{"compound": "LaAgCu", "space_group": "No. 187", "method": "DFT (PBE)", "calculated VBM–CBM gap [eV]": 0.00}
{"compound": "ordered Hf0.5Zr0.5O2", "space_group": "No. 50", "system": "yttrium replacing hafnium, substitution level 1/4", "method": "MACE-MPA-0+D3(BJ) (machine-learned potential)", "ΔE_sub [eV]": 1.98}
{"compound": "TiMo5", "space_group": "P2/m", "system": "(100) surface, 5.5 Å film", "method": "WC", "remark": "doubtful: it includes the strain energy of another functional's geometry", "surface energy γ [J m-2]": 3.56}
{"compound": "CaZrO3 (calcium zirconate)", "space_group": "No. 156", "system": "(11-20) face, film thickness 7.1 Å", "method": "DFT-LDA", "average nearest-neighbor distance [angstrom]": 2.037, "film thickness measured between the outermost atomic centers [angstrom]": 6.028, "smallest interatomic separation [angstrom]": 1.966}
{"compound": "Ni2Cu3Al5", "space_group": "No. 123", "method": "SevenNet-0 (machine-learned potential)", "remark": "doubtful: it relaxed to a cell whose proportions differ from the given one's by over 8%", "second-order elastic constant C44 [GPa]": 24.25}
{"compound": "CaTe2", "space_group": "No. 205", "method": "DFT (PBEsol)", "calculated largest eigenvalue gap in the neighborhood of the Fermi level [eV]": 1.675, "calculated HOMO-LUMO gap [eV]": 1.675}
{"compound": "Al2Cu(001) surface", "space_group": "No. 71", "system": "film thickness 8.3 Å", "method": "PW91", "N(E) within ~0.2 eV of EF [states/eV per atom]": 0.272}
{"compound": "HfSnS3Se", "space_group": "No. 156", "system": "neutral native selenium interstitial, 24 atoms/cell", "method": "DFT-LDA", "calculated HOMO-LUMO gap [eV]": 0.000}
{"compound": "Cs2PbGeI6", "space_group": "P4/m", "method": "TPSS", "harmonic average of the effective mass of holes over crystal directions [mₑ]": 0.168}
{"compound": "ordered MgS0.5Se0.5", "space_group": "No. 160", "system": "neutral interstitial hydrogen atom, 32 atoms/cell", "method": "SCAN", "M_tot per cell [μ_B]": 1, "highest spin magnetic moment among all atomic sites [μ_B]": 0.299}
{"compound": "AlP (aluminum phosphide)", "space_group": "No. 44", "system": "tellurium replacing phosphorus, +0.8% (110) epitaxial strain, dopant fraction 1/16", "method": "DFT (PBE)", "remark": "doubtful", "M_tot per cell [μ_B]": 0.107, "highest spin magnetic moment among all atomic sites [μ_B]": 0.001}
{"compound": "Hf3TiO8", "space_group": "I-42m", "method": "DFT (PBE)", "mean atomic volume [Å3/atom]": 11.1}
{"compound": "TiSeTe", "space_group": "No. 187", "system": "antimony replacing tellurium, substitution level 1/8", "method": "rev-vdW-DF2", "lattice parameter a [angstrom]": 3.538, "c lattice constant [angstrom]": 13.32, "average distance from the impurity site to the 3 nearest atoms [angstrom]": 2.921, "relative change in volume per atom [%]": -1.352}
{"compound": "BaSrTi2O6", "space_group": "P4mm", "system": "Fe substituting for Ti (6-fold site), 1 in 6", "method": "DFT (PBE)", "ΔE_sub [eV]": 6.37}
{"compound": "Ti2VCN2(10-10) surface", "space_group": "No. 164", "system": "film thickness 5.2 Å", "method": "DFT (PBE)", "remark": "doubtful", "vacuum work function [eV]": 3.77}
{"compound": "LaNiBN(001) surface", "space_group": "No. 129", "system": "film thickness 22.1 Å", "method": "DFT (PBEsol)", "average nearest-neighbor distance [angstrom]": 1.890, "film thickness measured between the outermost atomic centers [angstrom]": 19.74, "smallest interatomic separation [angstrom]": 1.443}
{"compound": "ε-AuSn2(100) surface", "system": "film thickness 10.6 Å", "method": "DFT (PBE)", "surface energy γ [J m-2]": 0.46}
{"compound": "ZnAl4HfN6", "space_group": "Cm", "method": "DFT (PBEsol)", "incompressibility [GPa]": 184}
{"compound": "GaAl4P4As", "space_group": "Cm", "method": "DFT (PBE)", "harmonic average of the effective mass of holes over crystal directions [mₑ]": 0.300, "polycrystalline shear modulus in the Voigt-Reuss-Hill approximation [GPa]": 46.21, "aggregate Young's modulus Y (VRH) [GPa]": 115.9, "Poisson's ratio (Hill)": 0.254, "Vickers hardness predicted by an empirical model [GPa]": 6.978}
{"compound": "Cd8Zn4Se5S3Te4", "space_group": "No. 1", "method": "r2SCAN meta-GGA", "ΔHf [eV/atom]": -0.70}
{"compound": "CdHgS2", "space_group": "P3m1", "system": "(11-20) surface, 4.1 Å film", "method": "rev-vdW-DF2", "calculated minimum vertical band gap [eV]": 1.822}
{"compound": "4H-SiC", "space_group": "P63mc", "system": "neutral C-on-Si antisite (site 1 of 2), 32-atom cell", "method": "DFT (PBE)", "calculated largest eigenvalue gap in the neighborhood of the Fermi level [eV]": 1.991, "calculated HOMO-LUMO gap [eV]": 1.991, "experiment": "undoped SiC (4H, P63mc): band gap 3.2 eV (298 K)"}
{"compound": "ScGa3O6", "space_group": "No. 146", "method": "WC", "electron effective mass m* [mₑ]": 0.31}
{"compound": "CsMn2P2", "space_group": "No. 139", "method": "DFT (PBE)", "N(E) within ~0.4 eV of EF [states/eV per atom]": 0.638, "spin polarisation of the electronic states near the Fermi level [%]": -60.95, "highest spin magnetic moment among all atomic sites [μ_B]": 1.799, "experiment": "ordered moment 2.94 μB (for Mn, at 3.5 K, by neutron diffraction, on a powder)"}